* Cd(OH)Cl·2H2O (#8): r2SCAN+rVV10 calculated band gap 3.7 eV
* NbCoCl6 (#148): r2SCAN+U calculated band gap 0.3 eV
* Ho4Sr3O9 (#155): HSE06 (remark: 4f levels left out) calculated band gap 4.9 eV
* RhTl2LiCl6 (#164): HSE06 calculated band gap 3.0 eV
* NbAgCl6 (#149): vdW-DF-cx calculated band gap 1.1 eV
* 1T-ZrS2 (P-3m1), start: r²SCAN: GW (G0W0 from r2SCAN) calculated band gap 2.2 eV [expt.: band gap = 1.68 eV (1T octahedral layered)]
* Ni19O20 (#164): r2SCAN+U calculated band gap 0.0 eV
* TaSiCl8 (#12): HSE06 calculated band gap 2.3 eV
* cesium trifluorostannate (#160): HSE06 calculated band gap 4.1 eV
* MgBaAsH (#156): DD-RSH-CAM with spin-orbit coupling calculated band gap 2.6 eV
* SbO2F (Pnma): HSE06 calculated band gap 3.5 eV
* Sn2Cs2S5 (#15): HSE06 calculated band gap 2.4 eV
* Ag3Li2KS3 (#182): r2SCAN+rVV10 calculated band gap 1.1 eV
* normal spinel lithium zinc chloride: HSE06 calculated band gap 5.8 eV
* ZrHg2OF6 (#227): r²SCAN calculated band gap 2.0 eV
* anti-CdCl2-type cesium monoxide (#166): an optimally tuned hybrid with spin-orbit coupling calculated band gap 2.6 eV [expt.: band gap = 2.0 eV (approximate)]